According to PBE, In₄ClSe₂S [Cm, #8] has a density of states within about 0.2 eV of the Fermi energy of 0.497 states/eV per atom.
At the LDA level, molybdenum phosphide [P-6m2, #187] shows a density of states within about 0.2 eV of the Fermi energy of 0.378 states/eV per atom and an average electron speed at the Fermi level of 6.389 10⁵ m/s.
According to PBEsol, MoRu [P-6m2] (+1.2% biaxial strain in the (0001) plane) has a density of states within about 0.2 eV of the Fermi energy of 0.968 states/eV per atom, an average electron speed at the Fermi level of 4.770 10⁵ m/s, an energy relative to the unstrained structure of 7.947 meV/atom and an avg. in-plane stress (+ = tension) of 6.692 GPa.
At the r²SCAN level, Pt3PdGeSi3 [Pm] (+3% biaxial strain in the (100) plane) shows a density of states within about 0.2 eV of the Fermi energy of 0.274 states/eV per atom.
At the PW91 level, Ti₄C₃ [R3m, #160] shows a density of states within about 0.2 eV of the Fermi energy of 0.399 states/eV per atom.
At the LDA level, TaVC2 [P-6m2] (+2% uniaxial strain along [0001], other dimensions held) shows a density of states within about 0.2 eV of the Fermi energy of 0.487 states/eV per atom, an energy relative to the unstrained structure of 5.895 meV/atom and a longitudinal stress in uniaxial tension (+) or compression (−) of 9.451 GPa.
At the PBEsol level, L10 NiFe [P4/mmm] (-4.5% biaxial strain in the (001) plane, other dimensions held) shows a density of states within about 0.2 eV of the Fermi energy of 0.719 states/eV per atom, an average electron speed at the Fermi level of 3.996 10⁵ m/s, a spin polarization around the Fermi energy of -5.56 %, a largest local spin magnetic moment μ_spin of 2.286 μB, an energy relative to the unstrained structure of 70.58 meV/atom and an avg. in-plane stress (+ = tension) of -26.58 GPa. Measurements on unstrained NiFe (alloy, Fm-3m) find an ordered moment of 2.6 μB (for Fe, neutron diffuse scattering).
According to LDA, NbSn2S6 [P-3m1] (at 3 GPa) has a density of states within about 0.2 eV of the Fermi energy of 0.256 states/eV per atom.